First-principles data

We ran r²SCAN on Hf₂N₂S [P3̄m1] and found that its cell volume per atom is 14.1 Å3/atom.
We ran GGA-PBEsol on hexagonal ZnTiO₃ (uniaxial strain ε = +1.5% along [0001]) (remark: without LO-TO splitting) and found that its highest phonon wavenumber at q = 0 (without LO–TO splitting) is 686 cm^-1.
When Cd₄HgZnS₆ [P3m1] (lattice parameters set to Cd₄HgZnSe₆ values) is calculated with GGA-PBEsol (remark: without LO-TO splitting), the highest phonon wavenumber at q = 0 (without LO–TO splitting) is 269 cm^-1.
We ran HISS on Ca₂Sn₃Al [P1] and found that its theoretical energy gap is 0.00 eV.
We ran HSE on Zn₂SiO₄ [Imma] and found that its cell volume per atom is 9.8 Å3/atom. In the lab, Zn2SiO4 (R-3) shows a volume of 12.42 Å³/atom (diffraction).
We ran HSE on ZrSn3S6Se2 [C2/m] and found that its theoretical energy gap is 1.14 eV.
We ran rev-vdW-DF2 on Sc₂HfN [Immm] and found that its density of states within about 0.2 eV of the Fermi energy is 0.834 states/eV per atom and its mean Fermi speed is 2.745 10⁵ m/s.
We ran GGA-PBEsol on TiTaW₂ [F4̄3m] and found that its density of states within about 0.2 eV of the Fermi energy is 1.086 states/eV per atom, its mean Fermi speed is 5.447 10⁵ m/s, its arithmetic mean of the Voigt and Reuss shear moduli is 80.89 GPa, its Hill-averaged Young's modulus is 217.7 GPa, its stiffness matrix element C11 is 346.5 GPa and its stiffness matrix element C12 is 179.1 GPa.
We ran PET-OMat-S (machine-learned potential) on AlB3P2As2 [P3m1] (-1% biaxial strain in the (0001) plane) (remark: without LO-TO splitting) and found that its highest phonon wavenumber at q = 0 (without LO–TO splitting) is 732 cm^-1.
When MnIn [P6/mmm] is calculated with MS1, the density of states within about 0.2 eV of the Fermi energy is 0.550 states/eV per atom, the spin polarisation near the Fermi level is -50.11 % and the largest local spin magnetic moment μ_spin is 3.734 μ_B.
We ran M05-2X on Na₂Li₂CaP₂ [R3̄m] and found that its theoretical direct gap Eg,dir is 3.937 eV.
We ran r²SCAN+SOC on Sc₂Sn [P6₃/mmc] and found that its ΔEf is -0.62 eV/atom.
We ran r²SCAN+rVV10 on HfMoS₃Te [P3m1] (lattice parameters set to TiMoS₃Te values) and found that its density of states within about 0.2 eV of the Fermi energy is 0.280 states/eV per atom.
We ran GGA-PBEsol on Ti₂SiO [R3m] and found that its ΔEf is -1.49 eV/atom.
We ran GGA-PBEsol on Ta₂Nb₂CN [P3̄m1] and found that its cell volume per atom is 13.5 Å3/atom.
We ran GFN1-xTB (tight binding) on ordered In₀.₂Ga₀.₈N [R3m] and found that its lowest optical phonon frequency at Γ (imaginary shown as negative) is 52.92 cm^-1.
We ran evGW@r²SCAN on In7AlP8 [F-43m] and found that its theoretical energy gap is 1.72 eV.
We ran r²SCAN on WInO4 [P21/c] (-1.2% uniaxial strain along [100]) and found that its density of states within about 0.4 eV of the Fermi energy is 0.399 states/eV per atom, its E(ε) − E(0) is 0.800 meV per atom and its σ (uniaxial, tension positive) is -1.730 GPa.
When RuCo2Si3 [P4/mmm] is calculated with PET-OMAD-S (machine-learned potential), the cell volume per atom is 11.1 Å3/atom.
We ran HSE on AgPt [P4/nmm] (remark: without LO-TO splitting) and found that its highest phonon wavenumber at q = 0 (without LO–TO splitting) is 179 cm^-1.
We ran GGA-PBEsol on Na₃LuBr₆ [R3] and found that its mh* (harmonic average over directions) is 0.998 mₑ, its arithmetic mean of the Voigt and Reuss shear moduli is 7.30 GPa, its Hill-averaged Young's modulus is 19.42 GPa, its stiffness matrix element C11 is 28.39 GPa and its stiffness matrix element C12 is 15.20 GPa.
We ran r²SCAN on Ca₂Rh [I4/mmm] and found that its cell volume per atom is 27.0 Å3/atom.
We ran HSE06+BSE on LiTaF₆ [C2/m] and found that its binding energy Eb of the lowest-energy direct exciton is 3.905 eV, its energy of the first bright exciton is 5.871 eV and its RI at 589 nm (incl. excitons) is 1.526.
We ran rVV10 on ordered In₀.₂₅Ga₀.₇₅Te₀.₂₅Se₀.₇₅ [Cm] and found that its bulk modulus B is 28 GPa.